First-principles data

compound, space group, theory, remark, calculated bandgap [eV], expt.
Ta3O7F, Cmmm, TASK, -, 3.1, -
TaWO5, P-1, r2SCAN meta-GGA, -, 0.5, -
Al₂Mg₃Se₆, R3̄m, HSE06 hybrid DFT, -, 2.1, -
elpasolite YLiCs₂Br₆, -, HSE06 hybrid DFT, -, 5.3, band gap 5.7 eV
ordered inverse spinel TiMn₂O₄, -, r2SCAN+U, -, 1.8, -
NaBiO2, C2/c, HSE06 hybrid DFT, -, 2.0, -
Fe₅Cu₂Li₅O₁₂, C2, HSE06 hybrid DFT, -, 2.8, -
Bi₂Ba₄O₉, P6₃/mmc, HSE06 hybrid DFT, -, 3.4, -
Cs₂Te₅, Cmcm, HSE06 hybrid DFT, -, 0.9, -
Zn₂CaO₃, Imm2, r2SCAN+rVV10, -, 2.0, -
BiAl₈As₇, F4̄3m, QSGW, -, 1.9, -
ScSbTe, Pnma, vdW-DF-cx, -, 0.0, -
TbCs₃F₆, Fm3̄m, HSE06 hybrid DFT, 4f levels left out, 7.7, -
stannite ZnCu₂SiTe₄, I4̄2m, HSE06 hybrid DFT, -, 1.0, "band gap 1.47 eV (stannite, 300 K, direct)"
Mg₂Ge₂AsP₃, C2, HSE06 hybrid DFT, -, 2.0, -
erniggliite (SnTl₂As₂S₆), -, HSE06 with spin-orbit coupling, -, 1.6, "optical gap 1.68 eV (at an unstated temperature, by diffuse reflectance)"
KMgH3, Pm-3m, HSE06 hybrid DFT, -, 3.6, -
CaLa2CoO6, R-3, HSE06 hybrid DFT, -, 3.0, -
MoHfO₄, P2/c, r2SCAN0, -, 3.0, -
rock-salt BP, -, HSE06 hybrid DFT, -, 0.0, BP (F-43m): band gap 2.1 eV
Ca2ZrTiGe2O10, P-1, r2SCAN meta-GGA, -, 3.6, -
CoTeO4, P21/c, r2SCAN meta-GGA, -, 0.3, "band gap 2.42 eV (dirutile-type monoclinic, optical absorption spectroscopy)"
ordered Zr₀.₂₅Ti₀.₇₅N, R3̄m, r2SCAN meta-GGA, -, 0.0, -
RhZrSb, P6₃/mmc, r2SCANh, -, 0.0, -
SnCu₂SeS₂, Cmc2₁, r2SCAN meta-GGA, -, 0.0, -
monoclinic Mg₂B₂O₅, -, HSE06 hybrid DFT, -, 7.2, -
AlIn₂N₃, Cmc2₁, GW (G0W0 from HSE06), -, 2.5, -
Nb₂Ca₂O₇, P2₁, G0W0 with spin-orbit coupling, -, 5.1, Nb2Ca2O7 (phase not stated): band gap 4.3 eV (powder)
AlNaTe₂, I4/mcm, HSE06 hybrid DFT, -, 2.1, -
Ti₃Ba₄O₁₀, Fmm2, HSE06 hybrid DFT, -, 3.7, -
ZrP₂Se₆, P4₂/m, r2SCAN meta-GGA, -, 1.3, -
SrS₂C₂N₂, C2/c, r2SCAN meta-GGA, -, 4.2, -